First-principles data

tetragonal Mg$_{2}$ZnO$_{3}$ [I4/mmm, no. 139], uniaxial [100] strain of -0.8% by LAK => calculated band-gap energy 3.38 eV
CaSrPb2O6 [P4/mmm] by PBE => calculated band-gap energy 0.00 eV
MgZnPI, 2D form, in-plane uniaxial ε = +3%, ⊥ shortest lattice translation by PBE+D3(BJ) => calculated band-gap energy 1.03 eV
trigonal Ga$_{3}$AlN$_{4}$ [P3m1, no. 156], uniaxial [0001] strain of -1% by r2SCAN => calculated band-gap energy 2.82 eV [experiment: Ga3AlN4 (alloy, P63mc): band gap 3.95 eV (film, 106 nm, 300 K, spectroscopic ellipsometry)]
monoclinic Cd$_{5}$Zn$_{3}$Se$_{8}$ [Cm, no. 8] by HSE06@PBE => calculated band-gap energy 1.40 eV
monoclinic Ge$_{5}$Si$_{7}$ [Cm, no. 8] by HSE06@PBE => calculated band-gap energy 1.06 eV
monoclinic InGa$_{5}$P$_{3}$As$_{3}$ [Cm, no. 8], -0.75% (001) biaxial strain by HSE06@PBE => calculated band-gap energy 1.50 eV
rock-salt RbH [Fm-3m, no. 225] by HSE03 => calculated band-gap energy 3.63 eV [experiment: band gap 4.91 eV (powder, optical transmission)]
In$_{2}$S$_{3}$, 2D form, constrained to the Sb$_{2}$S$_{3}$ lattice by PBEsol => calculated band-gap energy 1.66 eV
wurtzite AlSb [P63mc], -4.5% biaxial strain in the (0001) plane, other dimensions held by LDA => calculated band-gap energy 0.81 eV [experiment: unstrained AlSb (sphalerite, F-43m): band gap 1.58 eV (300 K, indirect)]
Mn$_{2}$AsPS$_{6}$, 2D form, +6% equibiaxial in-plane strain by r2SCAN (remark: doubtful) => calculated band-gap energy 0.21 eV
monoclinic SnSiSe$_{4}$ [C2, no. 5], -4.5% (010) biaxial strain by PBE => calculated band-gap energy 0.80 eV
monoclinic BaSrTi$_{2}$O$_{6}$ [Cm, no. 8], +3% (001) biaxial strain by PBEsol => calculated band-gap energy 2.41 eV [experiment: Ba0.5Sr0.5TiO3 (alloy, Pm-3m): optical gap 3.05 eV (film, spin-coated at 5500 rpm on Si(100), annealed 850 C, reflectance Tauc plot)]
hexagonal La2O3 [P-3m1], +3% biaxial strain in the (0001) plane by PBE+D3(BJ) => calculated band-gap energy 3.56 eV [experiment: unstrained La2O3 (P-3m1): band gap 6.0 eV (approximate)]
tetragonal NaCuSe [P4/nmm, no. 129], uniaxial [110] strain of +2% by PBEsol => calculated band-gap energy 0.00 eV
monoclinic Ge$_{3}$Si [C2/m, no. 12] by HSEsol => calculated band-gap energy 0.69 eV